First-principles data

PBE+rVV10L gives ScCu2 in I4/mmm (+0.8% equibiaxial strain in (001)) an average DOS within approximately ±0.2 eV of the Fermi level of 0.394 states/eV per atom, a mean Fermi speed of 5.004 10⁵ m/s, a strain-induced change in total energy of 0.763 meV/atom and a mean in-plane stress σ∥ (positive = tensile) of 1.183 GPa.
SCAN predicts that YNbO4 in P-4m2 (external pressure of 10 GPa) (remark: doubtful) has an effective mass of electrons of 0.67 m_0.
PBE predicts that MnP-type PdSi has a volume per atom of 15.1 A^3/atom. In the lab, it shows a volume of 14.65 Å³/atom (diffraction).
PET-OMAD-S (machine-learned potential) gives Si8C7Ge in Pm (remark: without LO-TO splitting) a highest optical phonon frequency at Γ of 865 cm⁻¹.
PBE predicts that KYS2 in R-3m (on the lattice of KBiS2) has a computed energy gap of 2.50 eV. Measurements on KYS2 (R-3m) find a band gap of 4.01 eV (doped, band edge in photoluminescence excitation).
PBEsol gives CdMnTe2 in P3m1 (external pressure of 1.5 GPa) a volume per atom of 31.0 A^3/atom.
PET-MAD-S 1.6 (machine-learned potential) gives AlN in Fm-3m (-1.6% biaxial strain in the (111) plane) a volume per atom of 8.0 A^3/atom. Experimentally, unstrained AlN (P63mc) has a volume of 10.43 Å³/atom (diffraction).
LDA predicts that KScO2 in R-3m (+1.6% equibiaxial strain in (0001)) (remark: without LO-TO splitting) has a highest optical phonon frequency at Γ of 525 cm⁻¹.
PBEsol predicts that LaAlO3 in P3m1 has a volume per atom of 13.0 A^3/atom. Experimentally, LaAlO3 (Pm-3m) has a volume of 11.08 Å³/atom (diffraction).
PBE0@PBE gives KTaO3 in Pm-3m (+1.6% (001) biaxial strain, out-of-plane dimension fixed) a computed smallest valence-to-conduction band gap at the same k-point of 5.106 eV. Experimentally, unstrained KTaO3 (Pm-3m) has a smallest direct gap of 4.15 eV (295 K, spectroscopic ellipsometry).
PW91 predicts that MoAg in R-3m (remark: doubtful) has a mean Fermi speed of 6.110 10⁵ m/s.
LDA gives Ga2CS in P3m1 a bulk modulus K of 99 GPa.
PBE gives Al3PAsSb in P3m1 (external pressure of 4 GPa) (remark: without LO-TO splitting) a highest optical phonon frequency at Γ of 431 cm⁻¹.
HSE06 gives CO2 in R32 a computed smallest valence-to-conduction band gap at the same k-point of 8.279 eV.
rev-vdW-DF2 predicts that SnReSe4 in P-6m2 (+0.8% biaxial strain in the (0001) plane) has a volume per atom of 23.2 A^3/atom.
LDA gives MoReTe4 in P-6m2 (remark: doubtful: it includes the strain energy of another functional's geometry) a ΔHf of -0.05 eV atom⁻¹.
LDA predicts that HfZrCl8 in P2 (-1% biaxial strain in the (100) plane) has a computed smallest valence-to-conduction band gap at the same k-point of 3.470 eV.
LDA predicts that NbN in P6_3mc has a volume per atom of 12.7 A^3/atom. When NbN (Fm-3m) is measured, the volume is 10.57 Å³/atom (diffraction).
PBEsol gives half-Heusler IrMnSb in F-43m (under uniaxial strain of -2.4% in the [001] direction) a computed energy gap of 0.00 eV.
PBEsol gives a 2D sheet of VReS2Se2 a ΔHf of -0.73 eV atom⁻¹.
PET-OMAD-S (machine-learned potential) predicts that ordered AlAs0.5Sb0.5 in R3m (-1% equibiaxial strain in (11-20)) (remark: without LO-TO splitting) has a highest optical phonon frequency at Γ of 358 cm⁻¹.
PBEsol predicts that YSc2GaN4 in Cm (external pressure of 4 GPa) has an effective mass of electrons of 0.29 m_0.
PBEsol gives SrMnSbF in P4/nmm (-1.5% uniaxial strain along [001]) a strain averaged over the two transverse directions of 0.495 %.
r2SCAN gives ZrTaCN in P4/mmm (+0.8% uniaxial strain along [001]) an average DOS within approximately ±0.2 eV of the Fermi level of 0.326 states/eV per atom, a mean Fermi speed of 8.838 10⁵ m/s, a strain-induced change in total energy of 1.080 meV/atom and an applied uniaxial stress (σ > 0 for tension) of 4.282 GPa.